Computed values

* alpha-germanium nitride: DFT (PBEsol) calculated maximum gap around the Fermi energy 2.261 eV, calculated E_LUMO − E_HOMO 2.261 eV
* xenotime-type lutetium arsenate, Ge_As defect, 1/8 substitution: PBE0 calculated maximum gap around the Fermi energy 5.059 eV, calculated E_LUMO − E_HOMO 1.260 eV, net spin magnetic moment per cell 1 μ_B, largest single-site spin moment (m_max) 0.199 μ_B
* GaAlN2 in P3m1, neutral Al-on-Ga antisite, under +0.5% of biaxial strain in the (0001) plane, 36-atom cell: LAK calculated maximum gap around the Fermi energy 3.919 eV, calculated E_LUMO − E_HOMO 3.919 eV
* ZnPS3 in C2/m, Se substituting for S (site 1 of 2), 1 in 18: HSEsol calculated maximum gap around the Fermi energy 2.922 eV, calculated E_LUMO − E_HOMO 2.922 eV [observed: undoped ZnPS3 (C2/m): band gap 3.3 eV (optical absorption)]
* 4H-silicon carbide: LAK calculated maximum gap around the Fermi energy 3.052 eV, calculated E_LUMO − E_HOMO 3.052 eV [observed: band gap 3.2 eV (4H, scanning tunnelling spectroscopy)]
* β-silicon nitride: HSE06@PBE calculated maximum gap around the Fermi energy 5.794 eV, calculated E_LUMO − E_HOMO 5.794 eV [observed: Si3N4 (amorphous): band gap 5.0 eV (stoichiometric)]
* SrPb3S2Se2 in R-3m, Ba substituting for Sr, 1 in 4: DFT (PBE) calculated maximum gap around the Fermi energy 0.763 eV, calculated E_LUMO − E_HOMO 0.763 eV
* MoSeTe in P-6m2: PBE0@PBE calculated maximum gap around the Fermi energy 1.733 eV, calculated E_LUMO − E_HOMO 1.733 eV
* Ba2SrO3 in P-3m1: DFT (PBE) calculated maximum gap around the Fermi energy 2.465 eV, calculated E_LUMO − E_HOMO 2.465 eV
* rhombohedral zinc sulfide in R3m, No. 160, Sb_S defect (site 1 of 3), 1/12 substitution: hybrid DFT (HSE06) calculated maximum gap around the Fermi energy 1.985 eV, calculated E_LUMO − E_HOMO 0.000 eV [observed: undoped ZnS (phase not stated): band gap 3.66 eV (300 K)]
* triclinic SnGeBi₄Te₈ in P1̄, No. 2: rVV10 calculated maximum gap around the Fermi energy 0.410 eV, calculated E_LUMO − E_HOMO 0.410 eV
* Al5PAs4 in R3m: PBEsol+D3 calculated maximum gap around the Fermi energy 1.355 eV, calculated E_LUMO − E_HOMO 1.355 eV
* monoclinic SiGe₅N₈ in Pm, No. 6, neutral Vac_N defect (site 1 of 8), simulation box of 28 atoms: DFT (PBEsol) calculated maximum gap around the Fermi energy 1.655 eV, calculated E_LUMO − E_HOMO 0.000 eV
* In3GaSbP3 in R3m, neutral Sb-on-Ga antisite, 32-atom cell: HSE06@PBE calculated maximum gap around the Fermi energy 0.925 eV, calculated E_LUMO − E_HOMO 0.925 eV
* trigonal Zn₅HgS₃Se₃ in P3m1, No. 156, Al_Zn defect (site 1 of 5), 1/15 substitution: DFT (PBEsol) calculated maximum gap around the Fermi energy 0.565 eV, calculated E_LUMO − E_HOMO 0.000 eV
* tetragonal Ti₃SrBa₂O₉ in P4mm, No. 99, neutral Vac_Ba defect (site 1 of 2), simulation box of 30 atoms: DFT (PBEsol) (remark: doubtful: the moment doesn't fit the electron count, so bands are partly filled on this k-mesh) calculated maximum gap around the Fermi energy 1.741 eV, calculated E_LUMO − E_HOMO 0.000 eV